{"formula": "C₂₀H₂₈N₆O₆S₂", "sg": "P1̄", "xc": "r2SCAN+rVV10", "computed E_g^dir [eV]": 3.12}
{"formula": "Ba4SeCl6", "sg": "Imm2", "xc": "HSE06", "computed E_g^dir [eV]": 3.65, "computed band gap including spin-orbit coupling [eV]": 3.62}
{"formula": "SrGa₁₂O₁₉ (strontium hexagallate)", "sg": "P6₃/mmc", "xc": "HSE06", "computed E_g^dir [eV]": 3.99, "computed band gap including spin-orbit coupling [eV]": 4.00}
{"formula": "TaBr4F6", "sg": "P21/c", "xc": "r2SCAN+rVV10", "computed E_g^dir [eV]": 0.40, "computed band gap including spin-orbit coupling [eV]": 0.19}
{"formula": "Rb₃TiCl₄F₂", "sg": "I4/mmm", "xc": "HSE06", "computed E_g^dir [eV]": 3.70}
{"formula": "BeMnGa₄Se₈", "sg": "P4̄", "xc": "HSE06", "computed E_g^dir [eV]": 2.69}
{"formula": "AgMgVCl₆", "sg": "P3̄1c", "xc": "HSE06", "computed E_g^dir [eV]": 2.63}
{"formula": "Sb5(PO4)6", "sg": "P1", "xc": "HSE06", "computed E_g^dir [eV]": 2.34, "computed band gap including spin-orbit coupling [eV]": 1.41}
{"formula": "HoSF", "sg": "P4/nmm", "xc": "HSE06", "remark": "4f levels left out", "computed E_g^dir [eV]": 2.21}
{"formula": "C7H4O3Pb", "sg": "P21/c", "xc": "r2SCAN+rVV10", "computed E_g^dir [eV]": 2.97, "computed band gap including spin-orbit coupling [eV]": 2.85}
{"formula": "BaLaAlS₄", "sg": "P2₁/m", "xc": "HSE06", "computed E_g^dir [eV]": 2.86, "computed band gap including spin-orbit coupling [eV]": 2.61}
{"formula": "rhombohedral aluminum carbide", "xc": "GW (G₀W₀@r2SCAN)", "computed E_g^dir [eV]": 3.11, "quasiparticle residue at the top of the valence band": 0.78, "quasiparticle weight at the conduction band minimum": 0.81}
{"formula": "MoSbOF₉", "sg": "P2₁/c", "xc": "HSE06", "computed E_g^dir [eV]": 5.68, "computed band gap including spin-orbit coupling [eV]": 5.68, "computed minimum direct band gap with spin-orbit coupling [eV]": 5.68}
{"formula": "zinc-blende GaN", "sg": "F-43m", "experiment": "band gap 3.23 eV (cubic, 300 K), band gap 3.3 eV (zincblende, direct)", "xc": "GW (G₀W₀@r2SCAN)", "computed E_g^dir [eV]": 3.32, "quasiparticle residue at the top of the valence band": 0.79, "quasiparticle weight at the conduction band minimum": 0.82, "computed band gap including spin-orbit coupling [eV]": 3.32, "computed minimum direct band gap with spin-orbit coupling [eV]": 3.32}
{"formula": "KBaB₅O₉", "sg": "P2₁/c", "xc": "HSE06", "computed E_g^dir [eV]": 6.67, "computed band gap including spin-orbit coupling [eV]": 6.65}
{"formula": "2H-gallium phosphide", "experiment": "GaP (P63mc): band gap 2.19 eV (nanostructure, film, 10 K, photoluminescence excitation)", "xc": "HSE06", "computed E_g^dir [eV]": 2.17, "computed band gap including spin-orbit coupling [eV]": 2.14}
{"formula": "K₂VSe₃", "sg": "P1̄", "xc": "r2SCAN+rVV10", "computed E_g^dir [eV]": 0.93}
{"formula": "CsHgRhCl₆", "sg": "P312", "xc": "r2SCAN+rVV10", "computed E_g^dir [eV]": 2.34, "computed band gap including spin-orbit coupling [eV]": 2.26}
{"formula": "BaNpTaO₆", "sg": "P3̄1c", "xc": "HSE06", "computed E_g^dir [eV]": 3.12}
{"formula": "Bi2O3", "sg": "Fdd2", "experiment": "Bi2O3 (phase not stated): band gap 2.8 eV (n-type); Bi2O3 (β, tetragonal, P-421c): band gap 2.58 eV", "xc": "r2SCAN", "computed E_g^dir [eV]": 2.83, "computed band gap including spin-orbit coupling [eV]": 1.94}
{"formula": "C₉H₁₁N₃O₃S₂", "sg": "P1̄", "xc": "HSE06", "computed E_g^dir [eV]": 4.21, "computed band gap including spin-orbit coupling [eV]": 4.15}
{"formula": "OsCl₂F₂", "sg": "Cmmm", "xc": "HSE06", "computed E_g^dir [eV]": 2.79}
{"formula": "MgHfN₂", "sg": "Pnma", "xc": "HSE06", "computed E_g^dir [eV]": 2.73, "computed band gap including spin-orbit coupling [eV]": 2.64, "computed minimum direct band gap with spin-orbit coupling [eV]": 2.73}
{"formula": "YScRuO6", "sg": "P-31c", "xc": "HSE06", "computed E_g^dir [eV]": 0.48}
{"formula": "PrErS₃", "sg": "P2₁/m", "xc": "HSE06", "remark": "4f levels left out", "computed E_g^dir [eV]": 1.40}
{"formula": "Cs3Tm11Te18", "sg": "C2/m", "xc": "HSE06", "remark": "4f levels left out", "computed E_g^dir [eV]": 1.53, "computed band gap including spin-orbit coupling [eV]": 1.19, "computed minimum direct band gap with spin-orbit coupling [eV]": 1.31}
{"formula": "Ba₄La₂Ti₃Nb₂O₁₈", "sg": "R3̄m", "xc": "r2SCAN", "computed E_g^dir [eV]": 2.74}
{"formula": "Na₃Li₃CdCl₈", "sg": "R3̄m", "xc": "HSE06", "computed E_g^dir [eV]": 5.63, "computed band gap including spin-orbit coupling [eV]": 5.63}
{"formula": "BaLaCuSeS₂", "sg": "Cmcm", "xc": "r2SCAN+rVV10", "computed E_g^dir [eV]": 1.66}
{"formula": "Ni3Sn2V(PO4)6", "sg": "R3", "xc": "r2SCAN+U", "computed E_g^dir [eV]": 1.36, "computed band gap including spin-orbit coupling [eV]": 1.34}
{"formula": "KGeH₃ (potassium germyl)", "sg": "Pnma", "xc": "HSE06", "computed E_g^dir [eV]": 3.74, "computed band gap including spin-orbit coupling [eV]": 3.73}
{"formula": "CaFeTi(PO₄)₃", "sg": "R3c", "xc": "HSE06", "computed E_g^dir [eV]": 4.02}